Bi2SSe2 (C2/m, #12), at 0.5 GPa
functional: rev-vdW-DF2
volume: 28.4 Å³/atom

stibnite antimony sulfide (Pnma, #62), +0.75% biaxial strain in the (100) plane
functional: rev-vdW-DF2
volume: 24.4 Å³/atom
lab value: unstrained Sb2S3 (Pnma): volume 24.16 Å³/atom (diffraction)

Cu2Rh5 (Immm, #71), +1.2% uniaxial strain along [001]
functional: HSE06
volume: 13.2 Å³/atom

Hf2VS2Se4 (Cm)
functional: r2SCAN+D3(BJ)
volume: 22.6 Å³/atom

CrAg3Te4 (P-42m)
functional: r2SCAN
volume: 28.7 Å³/atom

chalcopyrite cadmium silicon arsenide
functional: vdW-DF-cx
volume: 24.4 Å³/atom

Pd6ZrLa (P4/mmm, #123), -0.75% uniaxial strain along [100]
functional: MACE-MPA-0 (machine-learned potential)
volume: 17.7 Å³/atom

Hg5Se4Te (R3m), -3% biaxial strain in the (0001) plane
functional: PET-MAD-S 1.6 (machine-learned potential)
volume: 29.9 Å³/atom

CrB-type tantalum monoboride, +0.5% biaxial strain in the (001) plane
functional: CHGNet 0.3.0 (machine-learned potential)
volume: 11.4 Å³/atom
lab value: unstrained TaB (Cmcm): volume 11.21 Å³/atom (diffraction)

ZrSc4N5 (I4/m, #87)
functional: PET-OMAD-S (machine-learned potential)
volume: 11.2 Å³/atom

K2SeCl2Br4 (I4/m, #87)
functional: r2SCAN
volume: 30.5 Å³/atom

C10H7F2N3O (P-1, #2), at 1 GPa
functional: rVV10
volume: 9.4 Å³/atom
lab value: C10H7F2N3O (P-1) at ambient pressure: volume 10.66 Å³/atom (294 K, diffraction)

LaIr2Ga2 (P4/nmm)
functional: PET-OMat-S (machine-learned potential)
volume: 19.3 Å³/atom

LaIn2 (Cmmm)
functional: HSE06
volume: 28.0 Å³/atom

SnCd2Se3 (P-3m1, #164)
functional: optPBE-vdW
volume: 25.5 Å³/atom

La5P4Sb (R-3m, #166)
functional: r2SCAN
volume: 29.2 Å³/atom